Simulation summary

With PBEsol, we obtain for Al3PAsSb (P3m1) (remark: doubtful: it includes the strain energy of another functional's geometry) a formation enthalpy of -0.3 eV per atom. Calculations on SnSi2CGe2 (Imm2, #44) with TPSS yield a formation enthalpy of 0.3 eV per atom. With PBEsol, we obtain for Ti3Co3Si2Ge (P-6, #174) (+2% biaxial strain in the (0001) plane) a density of states N(E) averaged over approximately EF ± 0.2 eV of 0.860 states/eV per atom, a spin polarisation in the vicinity of the Fermi level of 8.07 %, a highest spin moment of any atom of 0.325 Bohr magnetons, an E_strained − E_unstrained of 7.256 meV/atom and an average of the two in-plane principal stresses (tension taken as positive) of 3.863 GPa. Calculations on Fe6ZnGe (P2/m) with LDA yield a volume per atom of 11 Å^3/atom. Calculations on Mn2NiAuSb2 (R3m, #160) with LAK yield a magnetic moment of 1.5 μ_B/atom. Calculations on SnSiO4 (F-43m, #216) with PBEsol yield a lattice parameter a of 8.141 angstrom, a ρ of 2.595 g/cm3, an average nearest-neighbor distance ⟨dNN⟩ of 1.670 angstrom, a shortest O–X distance (X in the first shell) of 1.624 angstrom and a longest O–X distance (X = first-shell neighbor) of 1.624 angstrom. Calculations on Li2ClF (P4/mmm) with PBE yield a B0 of 41 GPa. Calculations on YSc4AlN6 (Cm, #8) with r2SCAN yield a computed energy band gap of 0.5 eV. With PBEsol, we obtain for KCoO2 (Cmme, #67) (+2% biaxial strain in the (110) plane, other dimensions held) a CBM effective mass of 2.90 m0. Calculations on CdHg2Te3 (Imm2) (-1% biaxial strain in the (010) plane) with PBEsol yield a longest Te–X distance (X = first-shell neighbor) of 2.815 angstrom and a strain component in the direction normal to (010) of 0.963 %. Calculations on K3Ta2NbO9 (P4/mmm, #123) with r2SCAN+D3(BJ)-ATM yield a computed smallest valence-to-conduction band gap at the same k-point of 2.672 eV. Calculations on MnHg (Pm-3m, #221) (on the lattice of MnPd) with PBEsol yield a density of states N(E) averaged over approximately EF ± 0.2 eV of 0.812 states/eV per atom, a mean carrier speed at the Fermi energy of 3.349 10⁵ m/s, a spin polarisation in the vicinity of the Fermi level of -46.97 % and a highest spin moment of any atom of 3.134 Bohr magnetons. With PBEsol, we obtain for WTiO4 (Cmmm, #65) (-1% uniaxial strain along [001]) a volume per atom of 11 Å^3/atom. With Stillinger-Weber (force field), we obtain for zincblende zinc sulfide (F-43m, #216) a G_VRH of 21.84 GPa, an aggregate Young's modulus Y (VRH) of 59.98 GPa, a C11 of 104.5 GPa, a C12 of 66.15 GPa, a C44 of 23.80 GPa and a polycrystalline Poisson's ratio ν (Hill average) of 0.373. In experiments on it, the shear modulus is 31.5 GPa (295 K, Voigt-Reuss-Hill average of measured elastic constants), the Young's modulus is 87.6 GPa, the C11 is 107.9 GPa (cubic, single crystal, 298 K), the C12 is 62.7 GPa (zinc blende), the C44 is 43.6 GPa (cubic, single crystal) and the Poisson's ratio is 0.29 (sphalerite, CVD material). Calculations on WSi2 (tungsten disilicide) (Fm-3m, #225) with PBE yield a density of states N(E) averaged over approximately EF ± 0.2 eV of 0.766 states/eV per atom and a ΔE (vs. P6222 phase) of 787.0 meV/atom. With r2SCAN, we obtain for PbCaZr2O6 (Cmmm) (remark: doubtful) a CBM effective mass of 0.67 m0. Calculations on ferroelectric lithium tantalate (R3c, #161) (-0.5% biaxial strain in the (0001) plane) with PBE yield a strain component in the direction normal to (0001) of 0.302 %. Calculations on Cd2Zn4S3Te3 (Cm, #8) with r2SCAN yield a CBM effective mass of 0.14 m0. Calculations on Sr2IrVO6 (I4/m, #87) with PBE yield a formation enthalpy of -2.2 eV per atom. With MS2, we obtain for Sc2HfSiO7 (Cm, #8) a computed smallest valence-to-conduction band gap at the same k-point of 5.202 eV. With revPBE, we obtain for CsTiICl2 (P4/mmm, #123) (-0.75% uniaxial strain along [100]) a density of states N(E) averaged over approximately EF ± 0.2 eV of 0.827 states/eV per atom, a spin polarisation in the vicinity of the Fermi level of 100 %, a highest spin moment of any atom of 1.823 Bohr magnetons, an E_strained − E_unstrained of 0.076 meV/atom and a uniaxial tensile stress (negative in compression) of -0.184 GPa. Calculations on CuBr2 (copper(II) bromide) (P4/mmm, #123) with r2SCAN yield a mean carrier speed at the Fermi energy of 5.139 10⁵ m/s. With PBEsol, we obtain for SrCaHf2O6 (Amm2, #38) a ρ of 7.603 g/cm3, an average nearest-neighbor distance ⟨dNN⟩ of 2.136 angstrom, a lattice parameter a of 7.647 angstrom, a cell length b of 3.160 angstrom, a lattice parameter c of 10.50 angstrom and an average of the 6 shortest interatomic distances from the Hf site of 2.088 angstrom. Calculations on TlCu3O2 (R-3m, #166) with PBEsol yield a wavenumber of the lowest-lying optical phonon at the Brillouin zone centre (negative if imaginary) of 64.99 cm⁻¹.